{"formula": "Tl2FBr", "sg": "P4/mmm, tetragonal", "xc": "LDA", "hole effective mass (harmonic mean over directions) [mₑ]": 0.241, "G_VRH [GPa]": 9.43, "Hill-averaged Young's modulus [GPa]": 25.99, "elastic tensor component C11 [GPa]": 49.32, "elastic tensor component C12 [GPa]": 42.44}
{"formula": "Sn2K2CS", "sg": "P3m1, trigonal", "xc": "PET-MAD-S 1.6 (machine-learned potential)", "lowest zone-centre optic mode frequency (negative when imaginary) [1/cm]": 33.33}
{"formula": "TaTiSiGe", "sg": "Pmmm, orthorhombic", "case": "(001) plane strained biaxially by -2%", "xc": "PBE", "longest Ti–neighbour distance in the first coordination sphere [Å]": 2.594, "(001) out-of-plane strain [%]": 2.068}
{"formula": "tin nitride", "sg": "I-43d, cubic", "experiment": "Sn3N4 (γ, spinel, Fd-3m): shear modulus = 64 GPa (nanoindentation)", "xc": "PET-OMat-S+D3(BJ) (machine-learned potential)", "G_VRH [GPa]": 31.24, "Hill-averaged Young's modulus [GPa]": 81.67, "elastic tensor component C11 [GPa]": 81.09, "elastic tensor component C12 [GPa]": 65.37, "elastic tensor component C44 [GPa]": 70.83}
{"formula": "Ta2LiS4", "case": "two-dimensional crystal", "xc": "PBE", "calculated E_gap [eV]": 0.0}
{"formula": "simple cubic arsenic", "xc": "PBE", "remark": "doubtful", "average Fermi velocity [10⁵ m/s]": 15.73}
{"formula": "PtRu5", "sg": "P-6m2, hexagonal", "case": "(0001) plane strained biaxially by +0.75%", "xc": "PBE", "mean atomic volume [A^3/atom]": 14}
{"formula": "PbTaSe2", "sg": "P-6m2, hexagonal", "case": "ε_[11-20] = -2%, uniaxial", "experiment": "unstrained PbTaSe2 (alpha phase, hexagonal, P-6m2): a = 3.45, c = 9.35 Å (X-ray diffraction)", "xc": "LDA", "cell parameter a [Å]": 3.396, "unit cell dimension c [Å]": 9.308, "theoretical density [g/cc]": 9.886, "⟨d_NN⟩ [Å]": 2.665, "d_min(Ta–first shell) [Å]": 2.557, "longest Ta–neighbour distance in the first coordination sphere [Å]": 2.572}
{"formula": "white tin (tin)", "case": "(001) plane strained biaxially by -2%", "xc": "PBEsol", "DOS within ~0.2 eV of E_F [states/eV per atom]": 0.446, "average Fermi velocity [10⁵ m/s]": 12.98, "strain energy [meV atom⁻¹]": 9.167, "average in-plane normal stress (+ tensile, − compressive) [GPa]": -2.924}
{"formula": "Zr3SiO8", "sg": "P2/m, monoclinic", "xc": "PBE0@PBE", "calculated lowest direct band-gap energy E_dir [eV]": 5.372}
{"formula": "NiCo2FeB2", "sg": "Fmm2, orthorhombic", "case": "(100) plane strained biaxially by -1%", "xc": "PET-OMat-S (machine-learned potential)", "strain energy [meV atom⁻¹]": 2.204, "average in-plane normal stress (+ tensile, − compressive) [GPa]": -4.037}
{"formula": "3C-SiC", "sg": "F-43m", "experiment": "shear modulus = 191 GPa (β), Young's modulus = 400 GPa (β, ceramic), Poisson's ratio = 0.14 (3C (β)), Vickers hardness = 26 GPa (β)", "xc": "vdW-DF-cx", "G_VRH [GPa]": 188.8, "Hill-averaged Young's modulus [GPa]": 439.4, "total-energy difference E − E_P-6m2 [meV atom⁻¹]": -603.7, "Poisson's ratio (Hill)": 0.164, "estimated Vickers hardness (empirical correlation) [GPa]": 28.51}
{"formula": "Ni3CoSi8", "sg": "Pmmm, orthorhombic", "case": "under biaxial strain of +1.5% in the (001) plane, other dimensions fixed", "xc": "PBEsol", "remark": "doubtful", "DOS within ~0.4 eV of E_F [states/eV per atom]": 0.216}
{"formula": "TiBaO2S", "sg": "Pmm2, orthorhombic", "case": "(010) plane strained biaxially by -0.8%", "xc": "PBEsol", "cell parameter a [Å]": 3.678, "b-axis lattice constant [Å]": 4.782, "unit cell dimension c [Å]": 4.848, "theoretical density [g/cc]": 4.854, "⟨d_NN⟩ [Å]": 2.160, "d_min(Ba–first shell) [Å]": 2.989}
{"formula": "RhNb3", "sg": "Pm-3n, cubic", "experiment": "volume = 16.73 Å³/atom (diffraction)", "xc": "PBEsol", "mean atomic volume [A^3/atom]": 17}
{"formula": "perovskite lanthanum lutetium oxide", "experiment": "optical gap = 5.6 eV (at an unstated temperature, on a single crystal)", "xc": "HSE03", "calculated E_gap [eV]": 6.1}
{"formula": "Ga2Li2SSe3", "sg": "P3m1, trigonal", "case": "using the In2Ga2SSe3 cell parameters", "xc": "PBE+D3(BJ)", "remark": "without LO-TO splitting", "highest Γ-point phonon frequency [1/cm]": 419}
{"formula": "ordered Mg0.25Zn0.75O", "sg": "Cm, monoclinic", "case": "ε_[001] = +0.5%, uniaxial", "xc": "SevenNet-l3i5 (machine-learned potential)", "strain energy [meV atom⁻¹]": 0.109, "longitudinal stress in uniaxial tension (+) or compression (−) [GPa]": 0.566}
{"formula": "BaSrAsI", "sg": "R3m", "xc": "GLLB-SC", "remark": "doubtful", "hole effective mass (harmonic mean over directions) [mₑ]": 0.903}
{"formula": "HFeO2", "sg": "C2/c, monoclinic", "xc": "r2SCAN", "net magnetic moment μ [μB per atom]": 0.0}
{"formula": "tin dioxide", "sg": "P6_222, hexagonal", "xc": "PBEsol", "total-energy difference E − E_Fddd [meV atom⁻¹]": 1.07}
{"formula": "Zn2CdMgS4", "sg": "Amm2, orthorhombic", "xc": "PET-OMat-S (machine-learned potential)", "mean atomic volume [A^3/atom]": 22}
{"formula": "SnGe2Sb2Te6", "sg": "R3m, rhombohedral", "xc": "rSCAN", "remark": "doubtful: it includes the strain energy of another functional's geometry", "enthalpy of formation [eV per atom]": -0.1}
{"formula": "chromium germanium telluride", "case": "two-dimensional crystal, biaxial in-plane strain ε = -1.2%", "xc": "LDA", "electron affinity (EA) [eV]": 4.9}